According to r2SCAN, Ga3BAs2Sb2 (space group Pmm2) has a V/N of 23 A^3/atom. At the rev-vdW-DF2 level, Rh2PdAuNi4Ge4 (space group I4mm) (-0.8% biaxial strain in the (001) plane) shows a computed energy band gap of 0.0 eV. At the r2SCAN+SOC level, ordered Sc3Cu2Al0.5In0.5 (space group I4/mmm, tetragonal) shows a V/N of 18 A^3/atom. According to r2SCAN+D3(BJ), CoAsO4 (space group C2/m, monoclinic) (-2.4% biaxial strain parallel to (100)) has a distance from As to its farthest first-shell neighbor of 1.868 Å and a lattice strain Δd/d_0 of the (100) planes of 1.550 %. According to WC, Mg2Rh4AlSi (space group P4/mmm, tetragonal) (remark: doubtful: it includes the strain energy of another functional's geometry) has an E_f of -0.8 eV atom⁻¹. According to r2SCAN, Al2O3 (space group R-3) has a computed energy band gap of 6.9 eV. In the lab, Al2O3 (α (sapphire), R-3c) shows a band gap of 8.8 eV. According to DD-r2SCANH, CdBe2S2Se (space group Imm2, orthorhombic) (uniaxial strain ∥ [100]: +1.6%, transverse dimensions constant) has a computed energy band gap of 3.4 eV. According to HSE06, Hg3S2Se (space group Cmc21) (on the lattice of Cd3S2Se) has a computed direct band gap of 0.321 eV. According to MS1, Hg3Te2Cl2 (space group I213, cubic) has a V/N of 32 A^3/atom. Experimentally, it has a volume of 29.01 Å³/atom (diffraction). At the r2SCAN0 level, ordered Sr0.5Ca0.5Sc2O4 (space group F-43m, cubic) shows a computed energy band gap of 6.5 eV. According to SCAN, ordered Mg0.5Zn0.5ThN2 (space group Pmm2, orthorhombic) has a computed direct band gap of 0.898 eV. According to optB88-vdW, xenotime-type LuPO4 (P = 6 GPa) has a computed energy band gap of 6.2 eV. When LuPO4 (I41/amd) at ambient pressure is measured, the band gap is 8.27 eV (approximate).